Crystal  Space group  System  Theory  Remark  Result  observed
YNiPb  Pnma  -  DFT-r2SCAN  -  volumetric mass density 9.31 g/cm^3; E_hull (compound itself excluded from the hull) 0 meV/atom; E_coh 4.36 eV per atom; electronic DOS g(E_F) 0.49 per eV per atom  -
1T-platinum(IV) sulfide  -  neutral sulfur vacancy  r2SCAN+rVV10 with the RPA's correction  -  RPA-corrected sulfur vacancy formation energy 2.15 eV  -
BaCu3O4  Cmmm  -  r2SCAN+rVV10  -  bulk modulus B 92 GPa  -
Sc₅HfN₄  C2/m  (100) facet  DFT-PBEsol  -  vacuum work function 2.74 eV  -
MnOs  Pmma  -  DFT-r2SCAN  -  lowest antisite pair formation energy 0.45 eV  -
SnV₄O₁₂  C2/c  -  DFT-r2SCAN  -  total magnetic moment per atom 0.00 Bohr magnetons per atom  -
Pd₃Te₄  C2/m  element: Te  r2SCAN, initial state alone  -  mean initial-state Te 3d5/2 core-level binding energy 572.81 eV; range of initial-state Te 3d5/2 binding energies across sites 0.08 eV  -
Ba₆VO₈  Fm3̄m  -  DFT-r2SCAN  the magnetic order is undecided  maximum on-site magnetic moment 0.82 μ_B; magnetization 0.00 T; lowest energy among non-FM spin configurations, referenced to FM -1 meV per magnetic atom  -
KZn4As2P  P4/mmm  -  DFT-HSE06  -  computed E_g (direct) 0.68 eV; computed electronic band gap E_g with SOC included 0.60 eV  -
Hf₅ZrN₅  C2/m  isolated Pd impurity  DFT-r2SCAN  -  enthalpy of solution of Pd substituting for Hf 1.79 eV; solution energy of Pd on the Hf site at saturation 2.96 eV; volume change per Pd atom substituting for Hf 2.9 Å^3  -
cerium(III) zirconate  Fd3̄m  -  DFT-r2SCAN  -  volume 14.1 Å^3/atom  -
HgCdTe₂  I4̄2d  -  DFT-r2SCAN  -  total magnetic moment per atom 0.00 Bohr magnetons per atom  -
Th4Pd15Zn  P4/mmm  (115) surface  PET-MAD, on structures that it relaxed and DFT didn't  on (115), with the saddle 0.21 eV below the gas  activation energy for dissociative chemisorption of H₂(g) (ML potential energies and geometries) 0.00 eV  -
hatchite (TlAgPbAs₂S₅)  -  -  DFT-HSE06  -  computed E_g 2.12 eV  -
B33 HfPt  Cmcm  (010) surface  DFT-r2SCAN  -  vacuum work function 4.09 eV  -
chalcopyrite silver gallium diselenide  -  neutral gallium vacancy, Ga-rich  DFT-r2SCAN  -  formation energy E_f 3.85 eV  -
YRu₂Si₂  I4/mmm  (001) facet  DFT-r2SCAN  -  surface formation energy 1.63 J m⁻²  -
blue gold (AuIn₂)  -  -  DFT-r2SCAN  -  volume 23.7 Å^3/atom  volume = 22.91 Å³/atom (diffraction)
Fe3C-type Pd₃Si  -  -  DFT-r2SCAN  -  modulus of rigidity (G) 48 GPa; E-modulus 132 GPa  -
InAsTe3  P21/m  -  r2SCAN+rVV10  -  volume 30.1 Å^3/atom  -
Ru₄Ir₃  R3̄m  (011̄2) facet  DFT-r2SCAN  -  vacuum work function 5.09 eV  -
Cu12Ga3Ge  P4/mmm  -  DFT-r2SCAN  -  volumetric mass density 8.89 g/cm^3; E_hull (compound itself excluded from the hull) 20 meV/atom; E_coh 3.76 eV per atom; electronic DOS g(E_F) 0.29 per eV per atom  -
YZrRu₂  P4/mmm  (210) facet  r2SCAN+rVV10  -  vacuum work function 3.60 eV  -
Co3CuAl4  P4/mmm  -  DFT-r2SCAN  -  maximum on-site magnetic moment 0.68 μ_B; magnetization 0.00 T; Fermi-level spin polarization magnitude 0.00 %  -